{"formula": "Cd8Au5", "sg": "I-43m, No. 217", "xc": "DFT (r2SCAN)", "bulk modulus B [GPa]": 95}
{"formula": "CaPtAl", "sg": "Pnma", "lab value": "volume = 19.82 Å³/atom (293 K, diffraction)", "xc": "DFT (r2SCAN)", "volume per atom [Å3/atom]": 20}